At the rSCAN level, Zr3N (R-3c) shows a volume of 18 Å³ per atom.
When Se (P21/c) is measured, the volume is 30.13 Å³/atom (diffraction). According to optB88-vdW, Se (Cmcm) has a volume of 30 Å³ per atom.
At the PET-OMat-S (machine-learned potential) level, GaAl5N3P3 (P3m1) shows a volume of 15 Å³ per atom.
According to AM05, Sn3Ge2 (Imm2) (at 1 GPa) has a volume of 30 Å³ per atom.
Experiment gives unstrained ZrGeO4 (I41/a) a volume of 10.41 Å³/atom (diffraction). At the DFT (PBEsol) level, scheelite ZrGeO4 (-1.5% biaxial strain in the (001) plane) shows a volume of 10 Å³ per atom.
Experiment gives SrH4O2Cl2 (C2/c) a volume of 13.23 Å³/atom (2 K, diffraction). According to vdW-DF-C09, SrH4O2Cl2 (C2/m) has a volume of 16 Å³ per atom.
Experimentally, BaN2 (C2/c) has a volume of 18.37 Å³/atom (295 K, diffraction). At the OFR2 level, BaN2 (C2/c) shows a volume of 18 Å³ per atom.
According to PET-OMat-S (machine-learned potential), HgAs4Sb4S (R3m) (remark: doubtful: it relaxed to a cell whose proportions differ from the given one's by over 8%) has a volume of 36 Å³ per atom.
According to DFT (PBEsol), Sc4As3S (Cmmm) has a volume of 19 Å³ per atom.
According to DFT (r2SCAN), ScZrCu2Ga2 (P-6m2) has a volume of 17 Å³ per atom.
Experimentally, TaAl3 (I4/mmm) has a volume of 15.75 Å³/atom (293 K, diffraction). According to DFT (PBEsol), TaAl3 (Pm-3m) has a volume of 16 Å³ per atom.
According to vdW-DF3-opt2, zinc-blende GaSb (at 1.5 GPa) has a volume of 28 Å³ per atom.
As measured, unstrained CaSiO3 (C2/c) has a volume of 13.27 Å³/atom (diffraction). According to DFT (PBEsol), two-layer pseudowollastonite (CaSiO3) (C2/c) (+2.4% uniaxial strain along [001]) has a volume of 13 Å³ per atom.
According to DFT (PBEsol), NaTiSe2 (I-4m2) has a volume of 24 Å³ per atom.
According to CHGNet 0.3.0 (machine-learned potential), LiRuF6 (P312) (+3% biaxial strain in the (11-20) plane) has a volume of 13 Å³ per atom.
According to MACE-MPA-0 (machine-learned potential), TaPt2Cu (Pmmm) has a volume of 15 Å³ per atom.